First-principles data

1. PtGe (P63/mmc): PET-OMAD-S (machine-learned potential) average volume per atom 17 Å3/atom [experimental value: PtGe (Pnma): volume 16.08 Å³/atom (diffraction)]
2. rhombohedral KNCO (No. 160): PBEsol average volume per atom 20 Å3/atom
3. Heusler LiAg2Sn: MACE-MPA-0 (machine-learned potential) average volume per atom 18 Å3/atom [experimental value: volume 17.90 Å³/atom (293 K, diffraction)]
4. orthorhombic LiInHf2O6 (No. 25): PW91 average volume per atom 15 Å3/atom
5. orthorhombic In2Al2As3P (No. 38): PBE average volume per atom 26 Å3/atom
6. orthorhombic Sr2OCl2 (No. 65), at 3 GPa: PET-OMAD-S (machine-learned potential) average volume per atom 22 Å3/atom
7. O'3-NaNiO2 (C2/m), -1.2% biaxial strain in the (001) plane: r²SCAN average volume per atom 10 Å3/atom [experimental value: unstrained NaNiO2 (C2/m): volume 9.98 Å³/atom (diffraction)]
8. trigonal Ga5AlP6 (No. 156): PBE average volume per atom 21 Å3/atom
9. CuOsCa2O6 (Fm-3m): PBE average volume per atom 12 Å3/atom
10. monoclinic Hf2ZrTiS8 (No. 10), -3% biaxial strain in the (001) plane: PBE+D3(BJ) average volume per atom 20 Å3/atom
11. monoclinic Y2GeSiO7 (No. 6), +1% biaxial strain in the (001) plane: PBE average volume per atom 14 Å3/atom
12. tetragonal Ag3Au5 (No. 139): EAM (force field) average volume per atom 17 Å3/atom
13. orthorhombic FeCoB (No. 69), +1.6% biaxial strain in the (100) plane: MACE-MPA-0 (machine-learned potential) average volume per atom 9 Å3/atom
14. rhombohedral GeSi7 (No. 146), -1.5% biaxial strain in the (0001) plane: PBEsol average volume per atom 18 Å3/atom
15. hexagonal molybdenum diboride (No. 194): PBEsol average volume per atom 9 Å3/atom [experimental value: MoB2 (P6/mmm): volume 8.36 Å³/atom (diffraction)]
16. monoclinic Sn2Ge2SeTe3 (No. 6), -1.5% uniaxial strain along [100]: rev-vdW-DF2 average volume per atom 29 Å3/atom